Within r²SCAN+rVV10, MnZrSe3 (P-1) is found to have a largest atom-resolved magnetic moment of 4.25 μ_B, a μ0M of 0.00 T and an energy of the lowest non-ferromagnetic order relative to the ferromagnetic state of -30 meV per magnetic atom. Mn₂GeSi (P2₁, #4) was studied in r2SCAN meta-GGA, where its largest atom-resolved magnetic moment equals 2.38 μ_B, its μ0M equals 0.98 T, its absolute spin polarisation at the Fermi level equals 31 % and its energy of the lowest non-ferromagnetic order relative to the ferromagnetic state equals 28 meV per magnetic atom. Measurements on MnSi0.5Ge0.5 (alloy, B20 cubic chiral, P213) find a saturation moment per atom of 0.5 μB (high-field magnetization). CoAlCr₂N₄ (R3̄m, #166) was studied in r2SCAN meta-GGA, where its largest atom-resolved magnetic moment equals 2.33 μ_B, its μ0M equals 0.00 T and its energy of the lowest non-ferromagnetic order relative to the ferromagnetic state equals -134 meV per magnetic atom. Within r²SCAN+U, YPtCrO₅ (P2₁2₁2₁, #19) (remark: the magnetic order is undecided) is found to have a largest atom-resolved magnetic moment of 2.40 μ_B, a μ0M of 0.40 T and an energy of the lowest non-ferromagnetic order relative to the ferromagnetic state of -1 meV per magnetic atom. Within r2SCAN meta-GGA, Mn4CuGa (P4/mmm) is found to have a largest atom-resolved magnetic moment of 3.68 μ_B, a μ0M of 0.00 T, an absolute spin polarisation at the Fermi level of 0.00 % and an energy of the lowest non-ferromagnetic order relative to the ferromagnetic state of -180 meV per magnetic atom. CrSn₂O₆ (Pca2₁, #29) was studied in r²SCAN+U+rVV10 (remark: the magnetic order is undecided), where its largest atom-resolved magnetic moment equals 2.07 μ_B, its μ0M equals 0.24 T, its absolute spin polarisation at the Fermi level equals 100 % and its energy of the lowest non-ferromagnetic order relative to the ferromagnetic state equals 0.0 meV per magnetic atom. Within r²SCAN+rVV10, MgFe3Cu2Al4 (P4/mmm) is found to have a largest atom-resolved magnetic moment of 2.14 μ_B, a μ0M of 0.00 T, an absolute spin polarisation at the Fermi level of 0.00 % and an energy of the lowest non-ferromagnetic order relative to the ferromagnetic state of -24 meV per magnetic atom. Within r²SCAN+U, Zn₄MnFe₃O₈ (P1, #1) (remark: the magnetic order is undecided) is found to have a largest atom-resolved magnetic moment of 3.98 μ_B, a μ0M of 0.00 T and an energy of the lowest non-ferromagnetic order relative to the ferromagnetic state of -92 meV per magnetic atom. AlVO₃ (R3c, #161) was studied in r²SCAN+U, where its largest atom-resolved magnetic moment equals 1.56 μ_B, its μ0M equals 0.50 T and its energy of the lowest non-ferromagnetic order relative to the ferromagnetic state equals 8 meV per magnetic atom. BiFe₂CrO₆ (R3, #146) was studied in r²SCAN+U, where its largest atom-resolved magnetic moment equals 3.90 μ_B, its μ0M equals 0.31 T and its energy of the lowest non-ferromagnetic order relative to the ferromagnetic state equals -162 meV per magnetic atom. Within r²SCAN+U, V₃O₄ (P1̄, #2) is found to have a largest atom-resolved magnetic moment of 1.92 μ_B, a μ0M of 0.00 T, an absolute spin polarisation at the Fermi level of 0.00 % and an energy of the lowest non-ferromagnetic order relative to the ferromagnetic state of -92 meV per magnetic atom. Within r²SCAN+U, CuMnAsO4 (Cmcm) is found to have a largest atom-resolved magnetic moment of 4.25 μ_B, a μ0M of 0.00 T and an energy of the lowest non-ferromagnetic order relative to the ferromagnetic state of -12 meV per magnetic atom. Within r2SCAN meta-GGA, Fe₅CoP₃ (Amm2, #38) is found to have a largest atom-resolved magnetic moment of 2.43 μ_B, a μ0M of 1.01 T, an absolute spin polarisation at the Fermi level of 45 % and an energy of the lowest non-ferromagnetic order relative to the ferromagnetic state of 43 meV per magnetic atom. CaNi2H2 (I4/mmm) was studied in r2SCAN meta-GGA (remark: the magnetic order is undecided), where its largest atom-resolved magnetic moment equals 0.91 μ_B, its μ0M equals 0.23 T, its absolute spin polarisation at the Fermi level equals 71 % and its energy of the lowest non-ferromagnetic order relative to the ferromagnetic state equals 0.0 meV per magnetic atom. Within r2SCAN meta-GGA, CrNb₁₅O₁₃ (P4/mmm, #123) (remark: the magnetic order is undecided) is found to have a largest atom-resolved magnetic moment of 1.24 μ_B, a μ0M of 0.03 T, an absolute spin polarisation at the Fermi level of 15 % and an energy of the lowest non-ferromagnetic order relative to the ferromagnetic state of 2 meV per magnetic atom. Within r²SCAN+U, ErNi₂ScO₅ (P1̄, #2) (remark: 4f moments left out) is found to have a largest atom-resolved magnetic moment of 1.68 μ_B and an energy of the lowest non-ferromagnetic order relative to the ferromagnetic state of -46 meV per magnetic atom. Within r2SCAN meta-GGA, Mn₂AlGe (I4/mmm, #139) is found to have a largest atom-resolved magnetic moment of 3.23 μ_B, a μ0M of 0.00 T, an absolute spin polarisation at the Fermi level of 0.00 % and an energy of the lowest non-ferromagnetic order relative to the ferromagnetic state of -111 meV per magnetic atom. LiMn2Ga (F-43m) was studied in r2SCAN meta-GGA, where its largest atom-resolved magnetic moment equals 3.82 μ_B, its μ0M equals 0.04 T, its absolute spin polarisation at the Fermi level equals 21 % and its energy of the lowest non-ferromagnetic order relative to the ferromagnetic state equals -430 meV per magnetic atom. Within r²SCAN+U, Li₂Zn₆MnFeO₈(CO₃)₂ (P1, #1) (remark: the magnetic order is undecided) is found to have a largest atom-resolved magnetic moment of 3.77 μ_B, a μ0M of 0.04 T and an energy of the lowest non-ferromagnetic order relative to the ferromagnetic state of -195 meV per magnetic atom. TiFeCoGe (F4̄3m, #216) was studied in r2SCAN meta-GGA, where its largest atom-resolved magnetic moment equals 1.45 μ_B, its μ0M equals 0.00 T, its absolute spin polarisation at the Fermi level equals 0.00 % and its energy of the lowest non-ferromagnetic order relative to the ferromagnetic state equals -64 meV per magnetic atom. Within r2SCAN meta-GGA, TiVN₂ (C2/c, #15) is found to have a largest atom-resolved magnetic moment of 1.40 μ_B, a μ0M of 0.00 T, an absolute spin polarisation at the Fermi level of 0.00 % and an energy of the lowest non-ferromagnetic order relative to the ferromagnetic state of -195 meV per magnetic atom. Within r²SCAN+rVV10, CrVTe₄ (P2/m, #10) (remark: the magnetic order is undecided) is found to have a largest atom-resolved magnetic moment of 3.03 μ_B, a μ0M of 0.00 T, an absolute spin polarisation at the Fermi level of 0.00 % and an energy of the lowest non-ferromagnetic order relative to the ferromagnetic state of -3 meV per magnetic atom. ZnNbF6 (P42/m) was studied in r2SCAN meta-GGA (remark: the magnetic order is undecided), where its largest atom-resolved magnetic moment equals 0.52 μ_B, its μ0M equals 0.10 T and its energy of the lowest non-ferromagnetic order relative to the ferromagnetic state equals 0.0 meV per magnetic atom. Within r2SCAN meta-GGA, Co2Ga (I4/mmm) is found to have a largest atom-resolved magnetic moment of 1.74 μ_B, a μ0M of 1.07 T, an absolute spin polarisation at the Fermi level of 58 % and an energy of the lowest non-ferromagnetic order relative to the ferromagnetic state of 35 meV per magnetic atom.